PBE gives LiCoO2 (space group P63mc) an E_form of -1.50 eV atom⁻¹. Experimentally, LiCoO2 (R-3m) has a formation enthalpy of -678.1 kJ/mol (powder, 298 K, high-temperature oxide melt drop solution calorimetry).
revPBE predicts that In3Al2GaP3As3 (space group Cm) (remark: doubtful: it includes the strain energy of another functional's geometry) has an E_form of -0.34 eV atom⁻¹.
PBE+U predicts that Cu₄OS (space group P4̄3m) has an effective mass of electrons of 0.48 mₑ.
PBEsol gives Co substituting for Fe in FeAs2 (space group Pnnm) (1 in 8) a length of lattice vector a of 5.232 Å, a b-axis lattice constant of 5.900 Å, a c lattice constant of 2.857 Å, a mean dopant–neighbour distance over the 6 closest atoms of 2.351 Å and a relative change in volume per atom of 0.270 %.
HSE03 predicts that carbon (C) (space group R3̄m) has a calculated energy of the lowest unoccupied state relative to the highest occupied state of 0.000 eV.
LDA predicts that ordered Sn₀.₂₅Si₀.₇₅C (space group P4̄3m) has a calculated VBM–CBM gap of 1.74 eV.
LAK predicts that the (112̄0) surface plane of ordered In₀.₅Al₀.₅N (space group R3m) (slab thickness = 9.9 Å) has a VBM depth below vacuum of 5.33 eV.
PBE predicts that a neutral Ge-on-Si antisite (next to 3 Ge and 1 Sn) in Sn2Ge3Si3 (space group P1) (32-atom cell, from the pure elements) (remark: doubtful: it includes the strain energy of another functional's geometry) has a formation enthalpy of -0.06 eV.
HSE06 predicts that the (11-20) surface of Al3PAs2 (space group P3m1) (6.0 Å film) has a VBM depth below vacuum of 5.90 eV.
PBEsol gives VCr₂O₆ (space group P4₂/mnm) a length of lattice vector a of 4.467 Å, a c lattice constant of 8.571 Å, a ρ of 4.872 g/cm³, an average nearest-neighbor distance ⟨dNN⟩ of 1.884 Å and a smallest interatomic separation of 1.877 Å.
revPBE gives the (111) surface plane of AuSn₂ (space group Fm3̄m) (slab thickness = 15.3 Å) (remark: doubtful) a density of electronic states g(E) within roughly 0.2 eV on either side of the Fermi level of 0.526 states/eV per atom.
PBE+D3(BJ) predicts that the (100) surface plane of ordered Cs₀.₅K₀.₅HF₂ (space group I422) (slab thickness = 8.9 Å) (remark: doubtful: the cells may differ in a second way, such as a distortion that only some of them made, so their differences needn't come from the stated change) has an electron affinity χ of 1.11 eV.
PBEsol predicts that a neutral germanium vacancy defect (Vac_Ge) (site 2 of 3) in SnGe₃Si₈ (space group P3m1) (36-atom supercell, elemental reference states) has a formation enthalpy of 3.05 eV.
PBEsol gives a neutral magnesium vacancy defect (Vac_Mg) (site 3 of 3) in ordered Mg₀.₅Zn₀.₅O (space group P3m1) (36 atoms/cell) (remark: doubtful: the moment doesn't fit the electron count, so bands are partly filled on this k-mesh) a total magnetic moment per cell of 1.805 Bohr magnetons and a maximum local spin moment of 0.291 Bohr magnetons.
PBEsol gives the (110) surface plane of bismuth tantalate (BiTaO₄) (space group I4₁/amd) (slab thickness = 10.5 Å) an average nearest-neighbor distance ⟨dNN⟩ of 1.922 Å, a slab thickness d between the centres of the outermost atoms of 9.835 Å and a smallest interatomic separation of 1.831 Å.
PBEsol gives Al₂B₂As₃Sb (space group Cm) an E_form of 0.06 eV atom⁻¹.
rev-vdW-DF2 predicts that MoVS₂Se₂ (space group P6̄m2) has a length of lattice vector a of 3.230 Å and a c lattice constant of 12.53 Å.
PBEsol gives the (100) surface plane of Bi₂OSe₂ (space group P4/nmm) (slab thickness = 4.0 Å) a calculated VBM–CBM gap of 1.03 eV.
PBE gives InPbAl₄ (space group P2/m) a ρ of 5.472 g/cm³, an average nearest-neighbor distance ⟨dNN⟩ of 2.915 Å, an average distance from In to its 12 nearest neighbors of 3.179 Å and an average distance from Pb to its 12 nearest neighbors of 3.226 Å.
PBEsol gives the (112̄0) surface plane of ordered Mg₀.₄Zn₀.₆S (space group R3m) (slab thickness = 5.8 Å) a surface formation energy of 0.56 J/m^2.
PBEsol predicts that the (010) surface plane of Fe₆Co₅Ni (space group Cmmm) (slab thickness = 17.8 Å) has a net magnetization of 2.15 μB/atom.
PET-OMat-S (machine-learned potential) gives ScGaYAlN₄ (space group Pm) an elastic-constant Debye temperature TD of 447.5 K.
r²SCAN predicts that the (101) surface plane of Zr₂Rh (space group I4/mcm) (slab thickness = 4.2 Å) has a vacuum work function of 3.61 eV.
PBE gives the (11-20) surface of ZnGeN2 (space group R3m) (9.7 Å film) an average nearest-neighbor distance ⟨dNN⟩ of 1.866 Å, a slab thickness d between the centres of the outermost atoms of 8.662 Å and a smallest interatomic separation of 1.757 Å.
PBEsol gives a neutral phosphorus vacancy defect (Vac_P) (next to 3 Al and 1 Ga) in ordered Al₀.₈₇₅Ga₀.₁₂₅P₀.₅As₀.₅ (space group Pmm2) (32-atom supercell, elemental reference states) (remark: doubtful: it includes the strain energy of another functional's geometry) a formation enthalpy of 4.09 eV.
PBE+D3 predicts that a neutral indium-on-selenium antisite (In_Se) (site 2 of 2) in γ-indium monoselenide (in the indium-rich limit, using a cell of 28 atoms) (remark: doubtful: it includes the strain energy of another functional's geometry) has a formation enthalpy of 1.59 eV.
PBEsol gives the (112̄0) surface plane of ordered Cd₀.₂₅Hg₀.₂₅Zn₀.₅S (space group P3m1) (slab thickness = 7.9 Å) a calculated VBM–CBM gap of 1.76 eV.
PBE predicts that dinickel phosphide (Ni₂P) (space group P31m) has a length of lattice vector a of 5.881 Å and a c lattice constant of 3.364 Å.
PBEsol gives a neutral Zr vacancy in HfZrO4 (space group C2/m) (36-atom cell) a total magnetic moment per cell of 4 Bohr magnetons and a maximum local spin moment of 0.538 Bohr magnetons.
PBE0 predicts that AlInGa2As4 (space group Pm) has a calculated VBM–CBM gap of 1.78 eV.
r²SCAN gives the (100) surface plane of Ag₂NiSn (space group P4/nmm) (slab thickness = 4.2 Å) (remark: doubtful: it includes the strain energy of another functional's geometry) a surface formation energy of 0.99 J/m^2.
PBE predicts that GeSn₂N₄ (space group Pm) has an effective mass of electrons of 0.16 mₑ.